Calculated properties

As measured, LaCrO3 (R-3c) has a = 5.53, c = 13.354 Å (diffraction). As measured, LaCrO3 (perovskite, Pnma) has a density of 6.74 g/cm³.
Q: What does GGA-PBE give for LaCrO₃ (space group R-3c) (remark: not the ground state)?
A: The mass density is 6.620 g/cm³, the ⟨dNN⟩ is 2.077 Å, the a-axis length is 5.585 Å, the cell parameter along the c axis is 13.31 Å and the min. NN distance for Cr is 1.996 Å.

Task: estimate the GGA-PBE result for L10 TaIr.
Answer: mass density 19.21 g/cm³, ⟨dNN⟩ 2.813 Å, a-axis length 2.887 Å, cell parameter along the c axis 3.870 Å and average distance from the Ir site to its 14 nearest neighbors 2.985 Å

Task: estimate the GGA-PBEsol result for GaAl₂Bi₃ (space group P3m1).
Answer: mass density 6.508 g/cm³, ⟨dNN⟩ 2.744 Å, a-axis length 4.489 Å, cell parameter along the c axis 10.97 Å and average distance from the Bi site to its 4 nearest neighbors 2.747 Å

Q: What does GGA-PBE give for Pb₂ZnReO₆ (space group Fm-3m)?
A: The mass density is 9.618 g/cm³, the ⟨dNN⟩ is 2.134 Å, the a-axis length is 8.073 Å and the average distance from the Pb site to its 12 nearest neighbors is 2.856 Å.

In the lab, LaIn3 (Pm-3m) shows a = 4.732 Å.
Task: estimate the GGA-PBEsol result for LaIn3 (space group Pm-3m).
Answer: mass density 7.755 g/cm³, ⟨dNN⟩ 3.320 Å, a-axis length 4.695 Å and average distance from the La site to its 12 nearest neighbors 3.320 Å

Q: What does rev-vdW-DF2 give for Ga₂PBr (space group P-6m2)?
A: The mass density is 3.505 g/cm³, the ⟨dNN⟩ is 2.537 Å, the a-axis length is 3.871 Å, the cell parameter along the c axis is 18.28 Å and the average distance from the P site to its 3 nearest neighbors is 2.284 Å.

Q: What does GGA-PBE give for Sr₂TiOsS₆ (space group I4/m)?
A: The mass density is 4.837 g/cm³, the ⟨dNN⟩ is 2.507 Å, the a-axis length is 6.352 Å, the cell parameter along the c axis is 10.31 Å and the average distance from the Os site to its 6 nearest neighbors is 2.392 Å.

Q: What does GGA-PBEsol give for TiSiC₂ (space group P6₃mc)?
A: The mass density is 3.583 g/cm³, the ⟨dNN⟩ is 1.929 Å, the a-axis length is 3.170 Å, the cell parameter along the c axis is 10.64 Å and the average distance from the Ti site to its 4 nearest neighbors is 2.010 Å.

As measured, TbNiSb (F-43m) has a = 6.327 Å (diffraction).
Task: estimate the GGA-PBE result for half-Heusler TbNiSb.
Answer: mass density 8.653 g/cm³, ⟨dNN⟩ 2.766 Å, a-axis length 6.387 Å and average distance from the Tb site to its 4 nearest neighbors 2.766 Å

Q: What does GGA-PBEsol give for Sn₃P₂S₃ (space group P-62m)?
A: The mass density is 5.126 g/cm³, the ⟨dNN⟩ is 2.609 Å, the a-axis length is 7.415 Å, the cell parameter along the c axis is 3.499 Å and the average distance from the Sn site to its 7 nearest neighbors is 2.749 Å.

Task: estimate the GGA-PBE result for ZrRuN₂ (space group P-3m1).
Answer: mass density 8.239 g/cm³, ⟨dNN⟩ 2.211 Å, a-axis length 3.051 Å, cell parameter along the c axis 5.506 Å and average distance from the Ru site to its 6 nearest neighbors 2.186 Å

Q: What does GGA-PBEsol give for SnGeSb₄Te₈ (space group Cm)?
A: The mass density is 6.270 g/cm³, the ⟨dNN⟩ is 2.873 Å, the a-axis length is 13.55 Å, the b lattice parameter is 6.054 Å, the cell parameter along the c axis is 12.15 Å and the conventional-cell β is 115.5 deg.